First-principles data

Calculations on GeSi$_3$O$_8$ [P2/m] (keeping the SnSi$_3$O$_8$ lattice) with GGA-PBEsol yield a computed lowest direct bandgap of 2.378 eV.
With HSE06@PBE, we obtain for In2SeS [P-6m2] a computed lowest direct bandgap of 1.164 eV.
In experiments on unstrained SiO2 (P42/mnm), the optical gap is 8.75 eV (single crystal, 290 K, optical absorption threshold). With PBE0@PBE, we obtain for alpha-cristobalite SiO$_2$ [P4$_3$2$_1$2] (uniaxial strain ∥ [110]: +2%) a computed lowest direct bandgap of 7.979 eV.
With GGA-PBE, we obtain for GeSi$_4$C$_5$ [I-4m2] (keeping the SnSi$_4$C$_5$ lattice) a computed lowest direct bandgap of 1.637 eV.
In the lab, In0.5Ga0.5N (alloy, wurtzite, P63mc) shows a band gap of 1.75 eV (film, 295 K, optical absorption). With r2SCAN+D4, we obtain for GaInN$_2$ [P-4m2] (+0.5% biaxial strain parallel to (001)) a computed lowest direct bandgap of 0.679 eV.
With HSE, we obtain for Ga$_2$In$_6$Te$_7$S [Amm2] (uniaxial strain ∥ [100]: +2%) a computed lowest direct bandgap of 0.420 eV.
With LAK, we obtain for Na2SiMoO6 [R3] (lattice fixed to that of Na2TiMoO6) a computed lowest direct bandgap of 1.808 eV.
Calculations on cubic perovskite NbKO$_3$ (+1.5% biaxial strain parallel to (001)) with GGA-PBEsol yield a computed lowest direct bandgap of 2.122 eV.
With r²SCAN, we obtain for TiSiC$_2$ [P6$_3$mc] a computed lowest direct bandgap of 1.463 eV.
With r²SCAN, we obtain for Sc3Ti2N3O4 [I-4m2] (at 8 GPa) a computed lowest direct bandgap of 0.744 eV.
As measured, TiZrO4 (alloy, Pbcn) has a band gap of 3.65 eV (diffuse reflectance at room temperature). Calculations on TiZrO$_4$ [I-4m2] with HSE yield a computed lowest direct bandgap of 4.002 eV.
With HSE06@PBE, we obtain for InLiBr$_2$I$_2$ [P2/m] a computed lowest direct bandgap of 2.558 eV.
In the lab, unstrained WPbO4 (P21/c) shows an optical gap of 3.75 eV (6 K, exciton band from reflectance with Kramers-Kronig analysis). Calculations on raspite (WPbO$_4$) [P2$_1$/c] (uniaxial strain ∥ [100]: +0.5%) with GGA-PBE yield a computed lowest direct bandgap of 2.684 eV.
Experimentally, ZrO2 (tetragonal, P42/nmc) has a smallest direct gap of 5.87 eV (film, nanostructure, 5 nm layers in Al2O3 nanolaminate, Al2O3 absorption subtracted, optical transmission and reflection). Calculations on tetragonal ZrO$_2$ with GW (G0W0@PBE) yield a computed lowest direct bandgap of 5.645 eV.
With r2SCAN+rVV10, we obtain for brucite (H$_2$MgO$_2$) a computed lowest direct bandgap of 5.253 eV.
Experiment gives unstrained Al2O3 (sapphire, R-3c) a band gap of 9.0 eV (300 K). With HSE06@PBE, we obtain for Al$_2$O$_3$ [R3m] (-0.75% biaxial strain parallel to (0001)) a computed lowest direct bandgap of 6.214 eV.